Simulation summary

ordered Mg0.5Zn0.5O (space group I4_1/amd, #141) / HSEsol / computed energy band gap 3.63 eV; vs measured: Mg0.5Zn0.5O (alloy, P63mc): band gap 4.5 eV (film)
Ni2CuAl (space group Pmmm), (110) surface, 10.3 Å film / r²SCAN / workfunction 4.91 eV
ordered La2Hf0.5Zr0.5RuAs2O2 (space group I-42m, #121) / TM / average DOS within approximately ±0.4 eV of the Fermi level 0.276 states/eV per atom / mixing energy relative to La2ZrRuAs2O2 and La2HfRuAs2O2 in the P-4m2 structure -0.105 meV atom⁻¹
Pt2AgB (space group P21/m) / HSEsol / average DOS within approximately ±0.2 eV of the Fermi level 0.182 states/eV per atom
SiO2 (space group Cmc21), H substituting for O (site 2 of 5), 1 in 16 / r²SCAN / net magnetic moment of the simulation cell (spin only) 1 μ_B / maximum site-projected spin moment 0.100 μ_B
MgLaAu4Zn2 (space group R-3m, #166), neutral vacant La site, 32-atom cell, from the pure elements / PET-OMAD-S (machine-learned potential) / formation energy 3.66 eV
ZnSbI (space group Cmcm, #63), 2D slab, 1 layer / PET-OMAD-S+D3(BJ) (machine-learned potential) / formation energy -0.31 eV per atom
RuRh5Pd2 (space group I4/mmm, #139), neutral Rh-on-Pd antisite defect, 32-atom cell, from the pure elements / r2SCAN+D3(BJ) / formation energy -0.05 eV
AgHS (space group C2/m, #12) / r²SCAN / lattice constant a 7.615 angstrom / cell length b 4.389 angstrom / lattice parameter c 6.125 angstrom
rock salt GaTe (space group Fm-3m, #225) / GGA-PBEsol / formation energy -0.22 eV per atom; vs measured: GaTe (C2/m): formation enthalpy -78 kJ/mol (298 K, calorimetry)
Sr3Ni3Ga4 (space group R3m), neutral Ga vacancy (6-fold site), 30-atom cell / GGA-PBEsol (remark: doubtful: the average over energy may be far from the value at the Fermi level itself, and can even change the other way) / average DOS within approximately ±0.4 eV of the Fermi level 0.560 states/eV per atom
Ba2IrNiZn6(10-10) surface (space group R-3m, #166), 7.6 Å film / r2SCAN+rVV10 / workfunction 2.98 eV
Cu11In9 (space group P2/m, #10), Cd atom occupying an In lattice site (site 1 of 5), 1 in 18 / BLYP (remark: doubtful: it includes the strain energy of another functional's geometry) / substitution energy -0.42 eV
Mo2GeSi3 (space group P4mm), (110) surface, 9.1 Å film / LDA (VWN) (remark: doubtful: it includes the strain energy of another functional's geometry) / γ_surf 2.36 J/m^2
B4PAsSb2 (space group Pmm2, #25), Te atom occupying an As lattice site, 1 in 8 / PET-OMAD-S (machine-learned potential) / substitution energy 1.37 eV
Ni3C (space group R-3c, #167), Al atom occupying a Ni lattice site, 16.7% Al / LDA / average DOS within approximately ±0.4 eV of the Fermi level 0.395 states/eV per atom